| crystal | space group | system | functional | result | observed |
|---|---|---|---|---|---|
| CaSnO3 | P4/mbm | - | TASK | computed direct band gap 4.077 eV | - |
| ordered Sn2PbS0.5Te2.5 | P3m1 | ε_[11-20] = -3%, uniaxial | mBEEF | computed direct band gap 0.477 eV | - |
| tetragonal β-Bi2O3 | - | ε_[110] = -0.5%, uniaxial | HSE06 hybrid DFT | computed direct band gap 2.817 eV; strain-induced change in total energy 0.160 meV atom⁻¹; uniaxial stress (+ tensile, − compressive) -0.362 GPa | unstrained Bi2O3 (β, tetragonal, P-421c): band gap = 2.58 eV |
| PbHfO3 | Ima2 | +3% shear, axes [001] and [010] | PBE0 | computed direct band gap 4.062 eV | unstrained PbHfO3 (perovskite, Pbam): band gap = 3.4 eV (optical measurement) |
| Sn2GeS6 | P-3m1 | - | sX-LDA | computed direct band gap 1.480 eV | - |
| GaAl5SbAs5 | Pmm2 | +1.5% shear, axes [100] and [010] | HSE06 hybrid DFT | computed direct band gap 1.642 eV; directionally averaged hole effective mass (harmonic mean) 0.287 mₑ; strain-induced change in total energy 0.482 meV atom⁻¹; shear stress σ_s 0.453 GPa | - |
| ordered CuZn0.5Cd0.5GaS3 | P1 | +2.4% biaxial (001) strain at constant perpendicular cell length | BEEF-vdW | computed direct band gap 0.335 eV | - |
| CsBrF6 | R-3m | on the lattice of CsClF6 | DFT (PBEsol) | computed direct band gap 3.911 eV | - |